DFT results

r²SCAN+rVV10 run on HfSb2O6 [P3] finished: calculated band gap = 2.17 eV
HSE06 run on SnAlCaH [#156] finished: calculated band gap = 0.90 eV
HSE06 run on NiK2C2 [#164] finished: calculated band gap = 1.12 eV
HSE06+D3 run on Ga11Cu7S20 [#16] finished: calculated band gap = 1.74 eV
HSE06 run on GaAlP2N4 [P1] finished: calculated band gap = 3.09 eV
r²SCAN+rVV10 run on InZr2N MAX phase finished: calculated band gap = 0.00 eV
HSE06 run on PaLaO4 [#141] finished: calculated band gap = 4.53 eV
r²SCAN+rVV10 run on BeNaF3 [#9] finished: calculated band gap = 8.01 eV
rev-vdW-DF2 run on WSeS [#187] finished: calculated band gap = 0.83 eV; vs measured: WSeS (P3m1): optical gap = 1.84 eV (film, 1 layer, photoluminescence band centre)
HSE06 run on SnInBa [#186] finished: calculated band gap = 0.00 eV
r²SCAN+rVV10 run on BeSbH2BO5 [#1] finished: calculated band gap = 4.11 eV
PBE run on La2BI2 [#164] finished: calculated band gap = 0.00 eV
HSE06 run on BaTi2SnO6 [R3m] finished: calculated band gap = 2.66 eV
an optimally tuned hybrid with spin-orbit coupling run on Cr2AgLi3O8 [#81] finished: calculated band gap = 4.77 eV
G0W0 with spin-orbit coupling run on KRbCs2I4 [#123] finished: calculated band gap = 5.86 eV
HSE06 run on LaPbO2Cl [#63] finished: calculated band gap = 4.04 eV
r²SCAN+rVV10 run on VLi2OF5 [#44] finished: calculated band gap = 3.51 eV
rev-vdW-DF2 run on YLiCSe [#12] finished: calculated band gap = 0.00 eV
r2SCAN run on VH2 [#139] finished: calculated band gap = 0.00 eV
GW (G0W0@r²SCAN) run on MgYNaSb2 [#156], start: r²SCAN finished: calculated band gap = 1.29 eV
HSE06 run on ScOI [#166] finished: calculated band gap = 2.28 eV
HSE06 with spin-orbit coupling run on Ca5Ge5H2Br14 [#156] finished: calculated band gap = 1.05 eV
an optimally tuned hybrid with spin-orbit coupling run on Ge2PoO6 [#162] finished: calculated band gap = 2.97 eV
HSE06 run on CeCl2F6 [C2/m] finished: calculated band gap = 2.23 eV